First-principles data

- AgAu5In4Sb4 in P-1, +1.5% biaxial strain in the (100) plane: DFT (PBEsol) mean atomic volume 23.7 Å³/atom
- gamma-MnO2 in C2/m: HISS (remark: not the ground state) highest spin magnetic moment among all atomic sites 2.767 μ_B [measured: MnO2 (rutile, P42/mnm): ordered moment = 2.34 μB (for Mn, neutron scattering)]